Compound	Space group	System	Functional	Volume [Å³/atom]	measured
TaNb3P4	C2	+0.75% uniaxial strain along [100]	PET-OMAD-S (machine-learned potential)	15.6	-
trigonal Al3P2As	P3m1	-	revPBE+D3(BJ)	20.5	-
trigonal SnSiO4	P321	-	rigid-ion Morse (force field)	20.2	-
monoclinic Li4HfCO6	C2	external pressure of 16 GPa	PET-MAD-S 1.6 (machine-learned potential)	8.9	-
orthorhombic Al4PN2Sb	Pmm2	-	GGA-PBEsol	16.1	-
orthorhombic K2NiSi2O6	Fdd2	-	PBE+U	15.2	-
PbHgSe2	P3m1	-	GGA-PBE	35.2	-
rock-salt GeSe	Fm-3m	-	LDA	21.9	GeSe (Pnma): volume = 22.91 Å³/atom (diffraction)